- Hf4AuGeC2 in P-6m2, -3% biaxial strain in the (0001) plane: HSE06 calculated VBM–CBM gap 0.0 eV
- In5GaSb6 in C222, +1% biaxial strain in the (010) plane: MACE-MPA-0 (machine-learned potential) E(ε) − E(0) 1.026 meV per atom, average in-plane stress (tensile positive) 0.467 GPa
- TlCuO2 in P63/mmc, +3% biaxial strain in the (0001) plane: r2SCAN a-axis length 3.581 Å, c-axis length 11.47 Å, volumetric mass density 7.818 g cm⁻³, nearest-neighbor distance averaged over all atoms 1.937 Å, shortest bond length from O to its first coordination sphere 1.808 Å, d_max from O to its first coordination shell 1.808 Å
- Mo4Cu3 in Fmmm, +2.4% uniaxial strain along [001]: HISS calculated VBM–CBM gap 0.0 eV
- RaCaScBiO6 in F-43m: r2SCAN E_form -2.6 eV/atom
- Pb2SnCdTe4 in R-3m: HSE06 calculated lowest direct bandgap 0.935 eV
- C6H8N10O10 in P-1, +1.6% biaxial strain in the (010) plane, other dimensions held: B3PW91 calculated lowest direct bandgap 4.028 eV
- Pb3Be3S2Se4 in Cm: HSE06 onset of the high-absorption region (α ≥ 10/μm) 2.526 eV, refractive index at a wavelength of 193 nm 2.003, optical constant k at λ = 193 nm 2.030
- ZnNi3 in I4/mmm: optB88-vdW magnetic moment 0.2 μB per atom
- Co in P4132: HISS magnetic moment 1.8 μB per atom; vs experimental value: Co (hexagonal, P63/mmc): saturation moment per atom 1.715 μB (near 0 K)
- AlB4N5 in I-4m2, -1% biaxial strain in the (100) plane: LAK calculated VBM–CBM gap 4.3 eV
- YFe4Cu3O12 in Im-3, spins parallel: PBEsol mean atomic volume 9 Å3/atom; vs experimental value: YFe4Cu3O12 (Im-3): volume 9.76 Å³/atom (300 K, diffraction)